formula & symmetry & case & theory & remark & result & measured \\
\hline
Al₂N₄SnZn & Pm & - & r²SCAN & - & hole effective mass mh* harmonically averaged over directions 0.609 mₑ & - \\
Ag₈Cr & I4/mmm & - & SevenNet-l3i5 (machine-learned potential) & without LO-TO splitting & highest Γ-point phonon frequency 148 cm⁻¹ & - \\
TeZn & P6₄22 & - & SCAN & doubtful: it includes the strain energy of another functional's geometry & E − EZB 154.5 meV atom⁻¹ & - \\
HfSn2O6 & P-31m & - & r²SCAN+D3(BJ) & - & static k value 15.7 & - \\
AlLiS₂ & I-42d & - & QSGW & - & theoretical energy gap 5.73 eV & - \\
BLaPt₃ & Pm-3m & - & HSE06 & - & D(E) averaged from about 0.2 eV below to about 0.2 eV above EF 0.536 states/eV per atom & - \\
SrZn₂ & Cmmm & - & r²SCAN+D3(BJ) & - & theoretical energy gap 0.00 eV & - \\
MgMn₂Se₂Te & Imm2 & - & TM & not the ground state & electron band mass 2.06 mₑ & - \\
HfMoZn₄ & F-43m & - & HSE06 & doubtful: it includes the strain energy of another functional's geometry & ΔHf -0.12 eV per atom & - \\
La₄MgZn & P4/mmm & - & AM05 & - & average volume per atom 29.7 Å³ per atom & - \\
O₃Sn₂ & R-3 & - & LDA & doubtful: it relaxed to a cell whose proportions differ from the given one's by over 8% & average volume per atom 16.1 Å³ per atom & - \\
AgCd2BO4 & I-42m & on the lattice of AgZn2BO4 & HSE12 & - & theoretical energy gap 2.30 eV & - \\
AlCu₂InS₃Se & P1 & - & LDA & - & ΔHf -0.69 eV per atom & - \\
B₄GaMo & Immm & - & PET-OMat-S (machine-learned potential) & - & shear modulus (VRH average) 133.3 GPa; polycrystalline Young's modulus (Hill) 334.1 GPa; VRH Poisson's ratio 0.253; polycrystalline longitudinal elastic wave velocity vl 7.941 km/s; polycrystalline transverse sound velocity 4.564 km/s; Debye temperature from elastic constants 724.5 K & - \\
vacancy-ordered double perovskite Cs2PtBr6 & Fm-3m & - & RS-DDH & - & theoretical lowest direct band-gap energy E_dir 3.180 eV & optical gap = 1.88 eV (powder) \\
Cd₃HgMgS₅ & R3m & - & PBEsol & without LO-TO splitting & highest Γ-point phonon frequency 361 cm⁻¹ & - \\
BrF₃Na₂Pd & Amm2 & - & r²SCAN & - & average volume per atom 16.8 Å³ per atom & - \\
Ni₃Se₄V & P-43m & - & r²SCAN & - & ΔHf -0.51 eV per atom & - \\
HfRuY₄ & P4/mmm & - & TM & - & D(E) averaged from about 0.2 eV below to about 0.2 eV above EF 1.238 states/eV per atom & - \\
Ag₂LiPdZr₈ & I4/mmm & - & HSE12 & - & average volume per atom 20.9 Å³ per atom & - \\
Te₂W & R3m & - & rev-vdW-DF2 & - & theoretical energy gap 0.82 eV & Te2W (1T'): band gap = 0.06 eV (monolayer, film, epitaxial, approximate, spin-orbit gap, STS and ARPES) \\
HfPtS₈Sn₂ & C2/m & - & MACE-MPA-0 (machine-learned potential) & - & ΔHf -0.65 eV per atom & - \\
Ga₄InP₂Sb₃ & R3m & at 4 GPa & r²SCAN & without LO-TO splitting & highest Γ-point phonon frequency 377 cm⁻¹ & - \\
BaO & P4₂/mnm & - & HSE06 & - & theoretical energy gap 2.88 eV & BaO (NaCl structure, Fm-3m): band gap = 3.98 eV (2 K, direct, at X) \\